DFT results

Formula & Space group & Case & Method & Remark & Result & measured \\
\hline
tetragonal Co6GeSi & No. 123 & - & DFT-PBE & - & total magnetic moment per atom 0.78 μB/atom & - \\
hexagonal intermetallic LaAu2 & No. 191 & - & SCAN & doubtful: it includes the strain energy of another functional's geometry & formation enthalpy -1.01 eV per atom & - \\
Co5CuSn6 & P-3m1 & - & MS2 & - & mean atomic volume 16.7 Å^3/atom & - \\
B2 PdAl & No. 221 & P = 5 GPa & PET-OMAD-S (machine-learned potential) & without LO-TO splitting & ω_max(Γ) 256 cm⁻¹ & - \\
monoclinic As3SbSeTe5 & No. 8 & - & PET-OMat-S (machine-learned potential) & - & formation enthalpy -0.05 eV per atom & - \\
rhombohedral Ge3Bi2Te6 & No. 160 & +1% biaxial strain in (0001), no Poisson relaxation & r2SCAN+rVV10 & - & computed bandgap energy 0.00 eV & unstrained Ge3Bi2Te6 (R-3m): band gap = 0.24 eV (0 K, intrinsic conductivity against temperature) \\
NiPdMn2Co4O8 & C2/m & - & DFT-PBE & - & formation enthalpy -0.94 eV per atom & - \\
tetragonal GeBi2Te4 & No. 119 & - & DFT-PBEsol & - & lattice parameter a 6.134 Å; c-axis length 12.05 Å; mass density 7.331 g/cm^3; average nearest-neighbor distance ⟨dNN⟩ 3.002 Å & GeBi2Te4 (trigonal, R-3m): density = 7.512 g/cm³ (X-ray density) \\
rhombohedral Co4GeSi3 & No. 146 & -1% isotropic strain within the (0001) plane & DFT (r2SCAN) & - & strain component in the direction normal to (0001) 0.797 % & - \\
rhombohedral intermetallic FeAu2Ni4 & No. 166 & - & EAM (force field) & - & K0 131 GPa & - \\
tetragonal HfTi2O6 (hafnium titanium oxide) & No. 139 & - & DFT-PBEsol & - & formation enthalpy -3.12 eV per atom & - \\
monoclinic PtMoS4 (platinum molybdenum sulfide) & No. 10 & - & rev-vdW-DF2 & - & lattice parameter a 5.245 Å; lattice constant b 3.405 Å; c-axis length 6.237 Å; mass density 6.251 g/cm^3; average nearest-neighbor distance ⟨dNN⟩ 2.415 Å; ∠(a, c) of the conventional cell 91.15 degrees & - \\